Calculated properties

We ran r²SCAN+rVV10 shifted to the HSE06 gap on rhombohedral ThOI (space group R-3m) and found that its α_direct at λ = 589 nm is 17 per μm.
When trigonal Pt2MgSc2La (space group P-3m1) is calculated with DFT-r2SCAN, the platinum electric field gradient (Vzz) is 22.7 ×10²¹ V/m² and the EFG asymmetry parameter η at the Pt site is 0.00.
We ran DFT-HSE06 on Se vacancy in γ-GaSe (space group R3m) (site 3a at 0 0 0.48) (remark: further charges may be stable) and found that its spectral width of the emission at T = 300 K (h⁺ capture, initial q = -1) is 0.36 eV.
When Nb on Ti's site in Ti(SeO3)2 (space group P21/c) is calculated with r²SCAN with HSE06 band edges (remark: further charges may be stable), the E(+1/0) - E_VBM is 3.48 eV and the E_CBM - E(+1/0) is 0.54 eV.
When the 197Au Mössbauer spectrum of CaAu2Al (space group Pnma) is calculated with DFT-r2SCAN, the nuclear quadrupole splitting of Au is -2.96 mm/s, the gold electric field gradient (Vzz) is -25.2 ×10²¹ V/m² and the EFG asymmetry parameter η at the Au site is 0.82.
We ran DFT-r2SCAN on the 193Ir Mössbauer spectrum of tetragonal IrNiCa2N2 (space group P4_2/mnm) and found that its nuclear quadrupole splitting of Ir is -8.88 mm/s, its iridium electric field gradient (Vzz) is -57.6 ×10²¹ V/m² and its EFG asymmetry parameter η at the Ir site is 0.02.
When cubic PtYSb (space group F-43m) is calculated with GW (G0W0 from r²SCAN), the calculated minimum direct band gap is 0.55 eV, the calculated electronic band gap Eg with SOC included is 0.35 eV and the calculated direct gap Eg,dir with spin-orbit coupling included is 0.35 eV. Experiment gives PtYSb (F-43m) a band gap of 0.16 eV (high-temperature resistivity).
We ran r²SCAN+SOC on tetragonal AlGaFe4Ti2 (space group P4/mmm) and found that its orbital magnetic moment of iron with spins along [110] is 0.028 μB.
We ran DFT-r2SCAN on Ca6PdAg (space group I4/mmm) and found that its N(EF) is 0.73 per eV per atom and its γ_bare is 13.76 mJ/(mol K²).
When the Ti(10-11)–BiOCl monolayer interface is calculated with r²SCAN+rVV10 with HSE06 band edges (remark: the sheet didn't stay whole; this method failed a lab check: a barrier's change between two contacts, against spectra), the n-type barrier height is 0.668 eV.
We ran HSE06+SOC on holes in rhombohedral Sb4Se3 (space group R-3m) and found that its S at carrier concentration 1e+21 cm⁻³ and T = 600 K is -2 μV K⁻¹.
When rhombohedral CuNi3 (space group R-3m) is calculated with r²SCAN+SOC, the MAE/V is 0.57 MJ/m³ and the μ₀H_a is 3.6 T.
We ran r²SCAN+rVV10 shifted to the HSE06 gap on triclinic C9H18Cl2N6OS (space group P-1) and found that its Abbe value is 12.
When tetragonal SnPbTe2 (space group P4/mmm) is calculated with GW (G0W0 from HSE06), the calculated Eg is 0.4 eV.
When the 193Ir Mössbauer spectrum of orthorhombic IrNiB (space group Fdd2) is calculated with DFT-r2SCAN, the nuclear quadrupole splitting of Ir is -3.55 mm/s, the iridium electric field gradient (Vzz) is -21.9 ×10²¹ V/m² and the EFG asymmetry parameter η at the Ir site is 0.56.
When NaLiHg2F6 (space group R-3) is calculated with DFT-r2SCAN, the mercury electric field gradient (Vzz) is 28.9 ×10²¹ V/m², the EFG asymmetry parameter η at the Hg site is 0.00, the absolute value of the nuclear quadrupole coupling constant of mercury is 270 MHz and the Hg NQR frequency ν_NQR (highest line) is 135 MHz.
We ran DFT-r2SCAN on monoclinic AuCuSr2 (space group P2_1/m) and found that its gold electric field gradient (Vzz) is 15.1 ×10²¹ V/m² and its EFG asymmetry parameter η at the Au site is 0.74.
When tetragonal SnNi9Cr2 (space group P4/mmm) is calculated with r²SCAN+SOC, the Cr orbital magnetic moment (spin quantization axis along c) is 0.007 μB and the orbital contribution to the Cr magnetic moment with spins oriented along the a axis is 0.005 μB.
When VCrIrPt (space group Pmmm) is calculated with DFT-r2SCAN, the platinum electric field gradient (Vzz) is 7.10 ×10²¹ V/m² and the EFG asymmetry parameter η at the Pt site is 0.22.
We ran DFT-r2SCAN on La2YIr9 (space group R-3m) and found that its lanthanum electric field gradient (Vzz) is -0.68 ×10²¹ V/m², its absolute value of the nuclear quadrupole coupling constant of lanthanum is 3.38 MHz and its La NQR frequency ν_NQR (highest line) is 0.724 MHz.
We ran r²SCAN+rVV10 with HSE06 band edges on the Zn_i defect in monoclinic Zn2HgTe3 (space group Cc) (remark: further charges may be stable) and found that its ZPL position for electron capture by a center of charge +1 is 0.79 eV, its relaxation energy for electron capture in charge state +1 is 0.16 eV, its avg. phonon energy (e⁻ capture at q = +1) is 17 meV, its peak emission energy Eem for electron capture at charge +1 (if radiative) is 0.63 eV and its photoluminescence linewidth at 300 K for recombination of a conduction-band electron with the defect in charge state +1 is 0.22 eV.
When holes in Ba2BiAlO6 (space group Fm-3m) is calculated with HSE06+SOC, the S at carrier concentration 1e+18 cm⁻³ and T = 300 K is 726 μV K⁻¹, the S at carrier concentration 1e+19 cm⁻³ and T = 300 K is 528 μV K⁻¹, the S at carrier concentration 1e+20 cm⁻³ and T = 300 K is 331 μV K⁻¹ and the S at carrier concentration 1e+21 cm⁻³ and T = 300 K is 146 μV K⁻¹.
We ran DFT-r2SCAN on orthorhombic Au3RuNb10Ta2 (space group Pmmm) and found that its EFG asymmetry parameter η at the Ru site is 0.02.
We ran DFT-r2SCAN on tetragonal IrRuYP2 (space group I-4m2) and found that its ruthenium electric field gradient (Vzz) is -1.42 ×10²¹ V/m², its absolute value of the nuclear quadrupole coupling constant of ruthenium is 15.8 MHz and its Ru NQR frequency ν_NQR (highest line) is 4.74 MHz.